Computed values

1. EuGa18B5ON23 (space group P1): r²SCAN volume 10.6 Å³/atom
2. Zn2Mo3O8 (space group P63mc): r²SCAN+U volume 11.0 Å³/atom; vs measured: volume 11.03 Å³/atom (293 K, diffraction)